First-principles data

formula & symmetry & system & theory & remark & result & lab value \\
\hline
monoclinic CGe$_{5}$Si$_{5}$Zr & Cm, No. 8 & - & DFT (PBEsol) & - & cell volume per atom 19.8 Å^3/atom & - \\
rhombohedral N$_{4}$NbTi$_{3}$ & R$\bar{3}$m, No. 166 & +3% equibiaxial strain in (0001) & PET-OMat-S (machine-learned potential) & - & strain energy 21.36 meV/atom; avg. in-plane stress (+ = tension) 11.39 GPa & - \\
CdSeMoO6 & - & sheet & DFT (r2SCAN) & - & directionally averaged hole effective mass (harmonic mean) 2.460 m_e & - \\
trigonal AlAs$_{2}$Ga$_{2}$Sb & P3m1, No. 156 & uniaxial strain ε = -3% along [11$\bar{2}$0] & PET-OMat-S+D3(BJ) (machine-learned potential) & - & strain energy 6.591 meV/atom; uniaxial stress (tension positive) -2.790 GPa & - \\
CaCdF4 & P4/mmm & +1.6% biaxial strain in the (100) plane, other dimensions held & DFT (PBE) & - & CBM effective mass 0.52 m_e & - \\
CdZnS2 & P-4m2 & - & Stillinger-Weber (force field) & - & ΔE relative to R3m -6.84 meV/atom & - \\
Sn3Si2 & Cm & -1% biaxial strain in the (001) plane & GFN1-xTB (tight binding) & - & strain energy 1.461 meV/atom; avg. in-plane stress (+ = tension) -0.833 GPa & - \\
C15 HfV2 & Fd-3m & - & revPBE & - & cell volume per atom 16.8 Å^3/atom & volume = 16.87 Å³/atom (diffraction) \\
L12 PdPt$_{3}$ & - & - & DFT (PBEsol) & - & density 19.33 g cm⁻³; average nearest-neighbor distance ⟨d$_{NN}$⟩ 2.759 Å; cell parameter a 3.902 Å; mean Pt-site bond distance (CN = 12) 2.759 Å & - \\
B19 MoPt & - & - & DFT (PBE) & - & DOS near E$_{F}$ (about ±0.2 eV) 0.714 states/eV per atom; average electron speed at the Fermi level 3.801 10⁵ m/s & - \\
hexagonal Cd$_{5}$Pd$_{5}$Sr$_{2}$ & P$\bar{6}$m2, No. 187 & +2.4% equibiaxial strain in (0001) & PET-OMAD-S (machine-learned potential) & - & cell volume per atom 21.3 Å^3/atom & - \\
tetragonal HgS$_{2}$Zn & P4/mmm, No. 123 & - & PBE+D3(BJ) & - & DOS near E$_{F}$ (about ±0.2 eV) 0.265 states/eV per atom; average electron speed at the Fermi level 6.537 10⁵ m/s & - \\
trigonal PbSSe$_{2}$Sn$_{2}$ & P$\bar{3}$m1, No. 164 & - & PET-OMat-S (machine-learned potential) & - & frequency of the lowest Γ-point optical mode (negative values denote imaginary frequencies) -31.50 cm^-1 & - \\
orthorhombic HfO$_{6}$Pb$_{2}$Ti & Pmm2, No. 25 & - & DFT-LDA & doubtful & density 9.412 g cm⁻³; mean Hf-site bond distance (CN = 6) 2.054 Å & - \\
orthorhombic hafnium oxide (HfO$_{2}$) & Pca2$_{1}$, No. 29 & +2.4% biaxial strain in (001), no Poisson relaxation & DFT (PBEsol) & - & average nearest-neighbor distance ⟨d$_{NN}$⟩ 2.071 Å; minimum distance from Hf to its nearest neighbors 2.050 Å; largest Hf–ligand distance in the first coordination shell 2.335 Å & - \\
tetragonal Si$_{3}$Sn & P$\bar{4}$m2, No. 115 & +1.6% equibiaxial strain in (001) & GW (G0W0 from PBE) & - & calculated energy band gap 0.77 eV & - \\
hexagonal KPSn & P6$_{3}$mc, No. 186 & in the unit cell of KSnAs & HSE06@PBE & - & calculated E$_{g}$ (direct) 0.801 eV & - \\
L12 InLa$_{3}$ & - & - & DFT (PBEsol) & - & cell volume per atom 31.3 Å^3/atom & volume = 32.88 Å³/atom (diffraction) \\
orthorhombic BST50 (BaSrTi$_{2}$O$_{6}$) & Pmm2, No. 25 & -1% equibiaxial strain in (100) & rigid-ion Morse (force field) & doubtful & cell volume per atom 12.3 Å^3/atom & - \\
tetragonal EuGaNi$_{2}$Si & I4mm, No. 107 & - & PET-OMat-S (machine-learned potential) & - & bulk elastic modulus 91 GPa & - \\
monoclinic tungsten disulfide (WS$_{2}$) & P2$_{1}$/c, No. 14 & - & DFT (r2SCAN) & - & DOS near E$_{F}$ (about ±0.4 eV) 0.234 states/eV per atom & - \\
Rh & Fm-3m & - & DFT (PBEsol) & doubtful & C12 208.3 GPa; isotropic Poisson ratio (VRH) 0.253; polycrystalline longitudinal sound velocity 6.470 km/s & C12 = 194 GPa (single crystal), Poisson's ratio = 0.26 (fcc, 293 K), longitudinal speed of sound = 6190 m/s \\
trigonal Al$_{2}$AsSb & P3m1, No. 156 & - & DFT (PBE) & - & directionally averaged hole effective mass (harmonic mean) 0.229 m_e & - \\
rhombohedral N$_{8}$Si$_{3}$Sn$_{3}$ & R3, No. 146 & - & DFT (r2SCAN) & doubtful & directionally averaged hole effective mass (harmonic mean) 1.746 m_e & - \\
MgZnO2 & Pmn21 & -0.8% biaxial strain in the (001) plane & PET-MAD-S 1.6 (machine-learned potential) & - & strain energy 0.994 meV/atom; avg. in-plane stress (+ = tension) -1.707 GPa & - \\
B2 RuSc & Pm$\bar{3}$m, No. 221 & pressure: 16 GPa & TPSS & - & cell volume per atom 14.9 Å^3/atom & RuSc (Pm-3m) at ambient pressure: volume = 16.43 Å³/atom (diffraction) \\
GaTe & - & sheet & DFT (PBEsol) & without LO-TO splitting & highest Γ-point phonon frequency 289 cm^-1 & - \\
zinc-blende cadmium telluride & F$\bar{4}$3m, No. 216 & +0.75% equibiaxial strain in (001) & PET-OMAD-S (machine-learned potential) & - & frequency of the lowest Γ-point optical mode (negative values denote imaginary frequencies) 141.4 cm^-1 & - \\
2H-gallium arsenide & - & pressure: 0.5 GPa & GFN1-xTB (tight binding) & - & frequency of the lowest Γ-point optical mode (negative values denote imaginary frequencies) 46.29 cm^-1 & - \\
cubic silicon diphosphide & - & - & DFT (PBE) & - & DOS near E$_{F}$ (about ±0.4 eV) 0.123 states/eV per atom & - \\
orthorhombic O$_{4}$SiSn & Cmmm, No. 65 & - & GW (G0W0 from PBE) & - & calculated energy band gap 3.70 eV & - \\
hexagonal Ba$_{3}$Ni$_{2}$O$_{9}$W & P6$_{3}$/mmc, No. 194 & - & PBE+U & - & E$_{form}$ -2.32 eV/atom & - \\